Computed values

We ran PW91 on a film, in (0001) orientation, of FeCo2 intermetallic (thickness ≈ 12 Å, indexed as {111} in the underlying cubic cell) and found that its total magnetic moment per atom is 1.96 Bohr magnetons per atom.
We ran rSCAN on a sheet of Sn5S7Se3 and found that its computed band gap is 1.34 eV.
When Li4Al3GaO8 (lithium aluminum gallium oxide) (space group #5) is calculated with MACE-MPA-0 (machine-learned potential), the bulk modulus B is 90 GPa.
When SnSi2O6 (space group C222) is calculated with PBE (remark: doubtful), the hole effective mass (harmonic mean over directions) is 1.989 m₀.
When a (11-20) film of MgZnSe2 (about 10 Å thick, with O for the outermost Se) is calculated with HSE06@PBE, the computed band gap is 2.77 eV.
When the (110) SiO2 surface (space group #82) (thickness t = 12.5 Å) is calculated with rigid-ion Morse (force field) (remark: doubtful), the E_surf is 1.78 J/m^2. Experiment gives SiO2 (phase not stated) a mean surface energy of 0.287 J/m².
We ran SevenNet-l3i5 (machine-learned potential) on the (100) ordered InP0.2As0.8 surface (space group #119) (thickness t = 8.7 Å) and found that its E_surf is 0.45 J/m^2.
We ran MACE-MPA-0 (machine-learned potential) on LaSc4InN6 (space group C2/m) and found that its atomic volume is 12.9 Å³ per atom.
When a Hg atom occupying an Al lattice site (6-fold site) in InGaAl2O6 (indium gallium aluminum oxide) (space group #8) (1/6 substitution) is calculated with PBE+D3(BJ) (remark: doubtful: a missing or small moment may come from starting with too little spin, or none), the total spin magnetic moment of the cell is 0.000 μ_B and the largest local spin magnetic moment μ_spin is 0.000 μ_B.
When a neutral Pd vacancy in PdAu intermetallic (space group #166) (supercell size: 32 atoms) is calculated with PBEsol (remark: doubtful), the DOS near EF (about ±0.4 eV) is 0.673 states/eV per atom.
When the (11-20) SbAs surface (space group #160) (thickness t = 6.1 Å) is calculated with r2SCAN, the computed band gap is 0.54 eV. As measured, bulk SbAs (R3m) has a band gap of 0 eV (metallic, no gap).
When Se substituting for P (site 2 of 2) in B5P3As2 (space group Imm2) (1 in 9) is calculated with LDA (remark: doubtful: it includes the strain energy of another functional's geometry), the substitution energy is 2.28 eV.